1. (100)-oriented YPd₂Ga surface (Pnma), 7.3 Å film: PBEsol work function Φ 4.40 eV
2. (112̄0)-oriented Hf₂ZnN surface (R3̄m), 6.4 Å film: HSE06 work function Φ 3.22 eV
3. (101̄1)-oriented CuAl₄ surface (R3̄m), 4.9 Å film: HSE06 work function Φ 4.22 eV
4. (100)-oriented Mg₂YIn₃ surface (Cmmm), 4.5 Å film: HSE06 work function Φ 3.55 eV
5. V₂Ga, (110)-oriented film, about 11 Å thick, with Ge for the outermost Ga: PBEsol work function Φ 4.56 eV
6. (100)-oriented MoNiSi surface (Pnma), 11.9 Å film: r2SCAN work function Φ 4.84 eV
7. LaIrGeN (P4/nmm), (100) surface, 12.1 Å film: vdW-DF3-opt2 work function Φ 3.53 eV
8. (101)-oriented body-centered tetragonal elemental tin surface (I4/mmm), 15.4 Å film: r2SCAN+SOC work function Φ 4.07 eV; vs experiment: Sn (I41/amd): work function = 4.42 eV
9. (110)-oriented CoPdAs₆ surface (C2/m), 8.9 Å film: PBEsol work function Φ 4.78 eV
10. Y3Ni2CuAl3, (10-10) film, about 12 Å thick (on the ordered crystal's own axes), with La for the outermost Y: HSE06 work function Φ 2.44 eV
11. GeSiC (I-4m2), (100) surface, 8.3 Å film: r2SCAN work function Φ 4.63 eV
12. ordered AgBr₀.₅Cl₁.₅ (Pm), freestanding sheet, 3 layers: rVV10 (remark: doubtful) work function Φ 7.00 eV
13. (001)-oriented YZn₂Ge₂ surface (Cmcm), 7.9 Å film: HSE06 work function Φ 4.01 eV
14. (100)-oriented Sr₃PdP₄ surface (Immm), 11.5 Å film: PBEsol work function Φ 3.43 eV
15. (110)-oriented YTi₂Co₃ surface (P4/mmm), 8.4 Å film: BEEF-vdW work function Φ 3.77 eV
16. La3CoAl3Si2 (P-62m), (10-10) surface, 12.2 Å film: r2SCAN work function Φ 2.63 eV
17. NbRh, (101)-oriented film, about 11 Å thick, with Zr for the outermost Nb: PBEsol work function Φ 4.09 eV
18. (100)-oriented Mg₅Zn₄ surface (I4/mmm), 13.1 Å film: HSEsol work function Φ 3.67 eV
19. (100)-oriented Sr₂Cu₂CoO₂S₂ surface (I4/mmm), 5.7 Å film: r2SCAN work function Φ 3.78 eV
20. (112̄0)-oriented PdNiSn₂ surface (P3̄m1), 8.0 Å film: PBEsol work function Φ 4.53 eV
21. (100)-oriented Cu₃In surface (I4/mmm), 3.8 Å film: r2SCAN work function Φ 4.25 eV
22. Ir₂In₃, (0001)-oriented film, about 11 Å thick, with Ga for the outermost In: v2-sregTM work function Φ 4.90 eV
23. (110)-oriented Ru₄Rh₅ surface (I4/mmm), 11.3 Å film: LDA work function Φ 5.48 eV
24. (001)-oriented SrNi₂Ga₂ surface (Fddd), 9.4 Å film: r2SCAN+rVV10 work function Φ 3.60 eV
25. Sc2RuNi (Fm-3m), (110) surface, 6.7 Å film: HISS work function Φ 4.03 eV
26. Ba4SbS2 (Cmcm), (110) surface, 8.9 Å film: PBEsol work function Φ 1.91 eV
27. LaY4P5 (Immm), (001) surface, 10.0 Å film: HSE06 work function Φ 3.76 eV
28. (110)-oriented AuAgIn surface (I4mm), 10.1 Å film: HSE06 (remark: doubtful) work function Φ 4.44 eV
29. TaPt, (110)-oriented film, about 9 Å thick ({11-22} on the underlying hexagonal axes), with Pd for the outermost Pt: PBEsol work function Φ 4.41 eV
30. (100)-oriented MnCo₄Ni₈ surface (C2/m), 3.9 Å film: r2SCAN work function Φ 4.21 eV
31. ScAuIn, (112̄0)-oriented film, about 9 Å thick: LDA work function Φ 4.56 eV
32. (110)-oriented CaYAuGe surface (F4̄3m), 10.1 Å film: LDA work function Φ 3.10 eV